Calculated properties

1. InB3Sb2As2 (space group Amm2, #38): HSE06 volume per atom 19.3 Å³ per atom
2. NbNi2Si2 (space group I4/mmm, #139): PBEsol volume per atom 12.7 Å³ per atom
3. AgInSn (space group Cm, #8): PET-OMat-S (machine-learned potential) volume per atom 24.0 Å³ per atom
4. GaAl3AsBi3 (space group P3m1): HSE06 volume per atom 29.7 Å³ per atom
5. InSb3STe5 (space group Pm, #6): r²SCAN+D3(BJ) volume per atom 31.1 Å³ per atom
6. B3P2N (space group P3m1): PBEsol volume per atom 9.7 Å³ per atom
7. CaPd5Si (space group P4/mmm, #123): r2SCAN volume per atom 16.3 Å³ per atom
8. Sc2Ti2SiGe (space group Imma, #74): optB86b-vdW volume per atom 18.1 Å³ per atom
9. CaLa2CSn (space group P4/mmm): PBEsol volume per atom 26.3 Å³ per atom
10. PbCdSn2Te4 (space group P2/m, #10): BEEF-vdW volume per atom 33.6 Å³ per atom
11. Pb2CdI6 (space group P-31m, #162): rVV10 volume per atom 41.0 Å³ per atom
12. BSi2P (space group I-42d, #122), uniaxial strain ε = +1.2% along [100]: PET-MAD-S 1.6+D3(BJ) (machine-learned potential) volume per atom 15.0 Å³ per atom
13. Hf2Mo2CN3 (space group P4/mmm): PBEsol volume per atom 10.7 Å³ per atom
14. LuSbSe (space group I4/mmm, #139): r2SCAN volume per atom 24.5 Å³ per atom
15. chalcopyrite BeSiN2 (space group I-42d): PBEsol volume per atom 8.3 Å³ per atom; vs experimental value: BeSiN2 (Pna21): volume 8.36 Å³/atom (diffraction)
16. Mn4Fe2GeSi (space group P-4m2, #115), pressure: 4 GPa: PET-OMat-S (machine-learned potential) volume per atom 11.1 Å³ per atom
17. KGaSi (space group P63/mmc, #194): r²SCAN+D3(BJ) volume per atom 26.6 Å³ per atom
18. La2AgAu (space group Amm2): PET-MAD-S 1.6 (machine-learned potential) volume per atom 28.1 Å³ per atom
19. CsRbV2N4 (space group F-43m, #216), uniaxial strain ε = -2% along [110]: PET-OMAD-S (machine-learned potential) volume per atom 17.4 Å³ per atom
20. titanium nitride bromide (TiNBr) (space group R-3m, #166), uniaxial strain ε = -1% along [11-20]: r²SCAN+D3(BJ) volume per atom 16.0 Å³ per atom; vs experimental value: unstrained TiNBr (Pmmn): volume 18.26 Å³/atom (diffraction)
21. MnP-type platinum monogermanide, biaxially strained by +3% in the (001) plane: HSE12s volume per atom 16.7 Å³ per atom; vs experimental value: unstrained PtGe (Pnma): volume 16.14 Å³/atom (diffraction)
22. CaAg2Sn2 (space group Fmmm, #69): vdW-DF2 volume per atom 27.9 Å³ per atom
23. Cu2CdSnS2Se2 (space group Fmm2, #42): PBEsol volume per atom 22.3 Å³ per atom
24. cubic spinel cadmium indate: rev-vdW-DF2 volume per atom 14.5 Å³ per atom; vs experimental value: volume 13.75 Å³/atom (diffraction)